Computed values

At the r2SCAN+SOC level, Ba8Bi5Te in I-4, #82 shows a density of electronic states g(E) within roughly 0.4 eV on either side of the Fermi level of 0.494 states/eV per atom.
According to r2SCAN meta-GGA, Sc6N5 in C2/m, #12 has a density of electronic states g(E) within roughly 0.4 eV on either side of the Fermi level of 0.205 states/eV per atom.
At the DFT (PBEsol) level, TiMoAl4 in I-4m2, #119 (remark: doubtful: it relaxed to a cell whose proportions differ from the given one's by over 8%) shows a density of electronic states g(E) within roughly 0.4 eV on either side of the Fermi level of 0.638 states/eV per atom.
According to DFT (PBEsol), YRh4NiGa2 in P4/mmm, #123 has a density of electronic states g(E) within roughly 0.4 eV on either side of the Fermi level of 0.720 states/eV per atom, a spin polarization ratio near the Fermi energy of -24.96 % and a max. atomic spin moment m_s of 0.630 μB.
According to DFT-LDA, germanium substituting for aluminum in HfCu2Al in P6_3/mmc, #194 (sublattice concentration 1/8) has a density of electronic states g(E) within roughly 0.4 eV on either side of the Fermi level of 0.358 states/eV per atom.
According to DFT (PBEsol), a neutral carbon-on-nitrogen antisite defect in Sc8CN3S3 in R-3m, #166 (60 atoms/cell) has a density of electronic states g(E) within roughly 0.4 eV on either side of the Fermi level of 0.350 states/eV per atom.
According to HSE06 hybrid DFT, Hf substituting for Zr in ScZrP2 in R-3m (1 in 7) has a density of electronic states g(E) within roughly 0.4 eV on either side of the Fermi level of 0.299 states/eV per atom.
According to r2SCAN meta-GGA, hafnium substituting for yttrium in YScIr in P31m, #157 (sublattice concentration 1/9) has a density of electronic states g(E) within roughly 0.4 eV on either side of the Fermi level of 0.920 states/eV per atom.
At the r2SCAN meta-GGA level, a neutral missing aluminum atom in Au7CuAl2 in I4/mmm, #139 (30 atoms/cell) shows a density of electronic states g(E) within roughly 0.4 eV on either side of the Fermi level of 0.307 states/eV per atom.
At the HSE06 hybrid DFT level, Mg2In2La2PtLi in P1, #1 shows a density of electronic states g(E) within roughly 0.4 eV on either side of the Fermi level of 0.476 states/eV per atom.
According to r2SCAN meta-GGA, MgRu2Sn2 in P4/mbm, #127 has a density of electronic states g(E) within roughly 0.4 eV on either side of the Fermi level of 0.383 states/eV per atom.
According to HSE06 hybrid DFT, Pt9CuSn2 in P4/mmm, #123 has a density of electronic states g(E) within roughly 0.4 eV on either side of the Fermi level of 0.552 states/eV per atom.
According to r2SCAN+SOC, Bi substituting for Se in Y4SiAs2Se in I-4m2 (1 in 8) has a density of electronic states g(E) within roughly 0.4 eV on either side of the Fermi level of 0.214 states/eV per atom.
According to r2SCAN meta-GGA, a neutral Sr vacancy (site 1 of 2) in Sr3TiFe2O9 in P-3m1 (45-atom cell) has a density of electronic states g(E) within roughly 0.4 eV on either side of the Fermi level of 0.192 states/eV per atom, a net μ_spin per cell of 22.02 μB and a max. atomic spin moment m_s of 3.090 μB.
At the DFT (PBEsol) level, a neutral Ti vacancy (site 2 of 2) in WTi2IrO8 in Cmm2 (24-atom cell) (remark: doubtful: the cell isn't fully relaxed) shows a density of electronic states g(E) within roughly 0.4 eV on either side of the Fermi level of 0.370 states/eV per atom.
At the DFT (PBEsol) level, a neutral missing antimony atom in La4SbN2 in P2_1/m, #11 (28 atoms/cell) shows a density of electronic states g(E) within roughly 0.4 eV on either side of the Fermi level of 0.705 states/eV per atom.
According to DFT (PBEsol), La2RhCo3As4 in C222, #21 has a density of electronic states g(E) within roughly 0.4 eV on either side of the Fermi level of 0.623 states/eV per atom, a spin polarization ratio near the Fermi energy of 4.89 % and a max. atomic spin moment m_s of 0.719 μB.
According to rev-vdW-DF2, Nb2Ru3In in P4/mmm, #123 has a density of electronic states g(E) within roughly 0.4 eV on either side of the Fermi level of 0.905 states/eV per atom.
According to r2SCAN+SOC, Au4CuInSn6 in R3, #146 has a density of electronic states g(E) within roughly 0.4 eV on either side of the Fermi level of 0.374 states/eV per atom.
At the DFT (PBEsol) level, carbon substituting for nitrogen (site 2 of 2) in Hf4InN3 in P6_3/mmc, #194 (sublattice concentration 1/18) shows a density of electronic states g(E) within roughly 0.4 eV on either side of the Fermi level of 0.238 states/eV per atom.
At the r2SCAN+rVV10 level, nickel substituting for silicon (4-fold site) in Sr2MgAu4Si3 in P-4m2, #115 (sublattice concentration 1/12) shows a density of electronic states g(E) within roughly 0.4 eV on either side of the Fermi level of 0.418 states/eV per atom.
According to AM05, Cd substituting for Ti in Ti4O5 in I4/m (1 in 16) has a density of electronic states g(E) within roughly 0.4 eV on either side of the Fermi level of 0.418 states/eV per atom.
At the r2SCAN+rVV10 level, a neutral missing bismuth atom (site 1 of 3) in Bi5S7 in C2/m, #12 (36 atoms/cell) shows a density of electronic states g(E) within roughly 0.4 eV on either side of the Fermi level of 0.007 states/eV per atom.
According to r2SCAN+rVV10, cobalt substituting for manganese in MnRh2Ga in Fm-3m, #225 (sublattice concentration 1/8) has a density of electronic states g(E) within roughly 0.4 eV on either side of the Fermi level of 0.479 states/eV per atom, a spin polarization ratio near the Fermi energy of 49.06 %, a net μ_spin per cell of 34.85 μB and a max. atomic spin moment m_s of 3.857 μB.
At the r2SCAN meta-GGA level, a neutral Ru-on-Zn antisite in Hf4Ru5Zn in P4/mmm (40-atom cell) shows a density of electronic states g(E) within roughly 0.4 eV on either side of the Fermi level of 0.368 states/eV per atom.
According to rev-vdW-DF2, tungsten substituting for scandium in Sc4Ir7Ge6 in Im-3m, #229 (sublattice concentration 1/8) has a density of electronic states g(E) within roughly 0.4 eV on either side of the Fermi level of 0.447 states/eV per atom.
Measurements on NpAs (Fm-3m) find an ordered moment of 2.5 μB (for Np). At the DFT-LDA level, NaCl-type NpAs shows a density of electronic states g(E) within roughly 0.4 eV on either side of the Fermi level of 3.332 states/eV per atom, a spin polarization ratio near the Fermi energy of 89.29 % and a max. atomic spin moment m_s of 3.349 μB.
According to HSE06 hybrid DFT, a neutral missing germanium atom (site 8 of 10) in Ge10SiC in Cm, #8 (36 atoms/cell) has a density of electronic states g(E) within roughly 0.4 eV on either side of the Fermi level of 0.129 states/eV per atom.
At the DFT-LDA level, AgHgF6 in P-1, #2 shows a density of electronic states g(E) within roughly 0.4 eV on either side of the Fermi level of 0.279 states/eV per atom.
According to DFT-LDA, Sc4ZnN3 in P6_3/mmc, #194 has a density of electronic states g(E) within roughly 0.4 eV on either side of the Fermi level of 0.414 states/eV per atom.
At the HSE06 hybrid DFT level, Zr4CoNi in I422, #97 shows a density of electronic states g(E) within roughly 0.4 eV on either side of the Fermi level of 0.871 states/eV per atom.
At the HSE06 hybrid DFT level, Ti substituting for Nb (site 3 of 3) in TaNb5Mo6 in C2/m (1 in 10) shows a density of electronic states g(E) within roughly 0.4 eV on either side of the Fermi level of 0.685 states/eV per atom.